Simulation summary

Li2S [Fm-3m], on the lattice of Li2Se
functional: GGA-PBEsol
remark: without LO-TO splitting
highest phonon wavenumber at q = 0 (without LO–TO splitting): 318 cm⁻¹
experiment: unstrained Li2S (Fm-3m): highest zone-centre phonon = 373 cm⁻¹ (powder, Raman spectroscopy)

PbFCl-type bismuth oxybromide, uniaxial strain ε = +1.5% along [100]
functional: rev-vdW-DF2
remark: without LO-TO splitting
highest phonon wavenumber at q = 0 (without LO–TO splitting): 445 cm⁻¹

ordered Si0.5Ge0.5 [Pmna], +1.5% [100]/[010] shear strain
functional: PW91
remark: without LO-TO splitting
highest phonon wavenumber at q = 0 (without LO–TO splitting): 476 cm⁻¹
experiment: Si0.5Ge0.5 (diamond-type random alloy, Fd-3m): highest zone-centre phonon = 490 cm⁻¹ (film, 300 K, Raman scattering)

silica (SiO2) [P6_422], +1.5% isotropic strain within the (0001) plane
functional: GGA-PBE
remark: without LO-TO splitting
highest phonon wavenumber at q = 0 (without LO–TO splitting): 1147 cm⁻¹
experiment: unstrained SiO2 (rutile (stishovite), P42/mnm): highest zone-centre phonon = 967 cm⁻¹ (Raman scattering)

ordered TiSi0.5Ge0.5 [P2/m]
functional: PET-OMAD-S (machine-learned potential)
remark: without LO-TO splitting
highest phonon wavenumber at q = 0 (without LO–TO splitting): 358 cm⁻¹

Pb3HfTi2O9 [Pm]
functional: MACE-MPA-0 (machine-learned potential)
remark: without LO-TO splitting
highest phonon wavenumber at q = 0 (without LO–TO splitting): 808 cm⁻¹

HfVO4 [R-3m]
functional: CHGNet 0.3.0 (machine-learned potential)
remark: without LO-TO splitting
highest phonon wavenumber at q = 0 (without LO–TO splitting): 603 cm⁻¹

ordered Sn0.5Ge0.25Si0.25 [P3m1], +1.5% isotropic strain within the (0001) plane
functional: GFN1-xTB (tight binding)
remark: without LO-TO splitting
highest phonon wavenumber at q = 0 (without LO–TO splitting): 344 cm⁻¹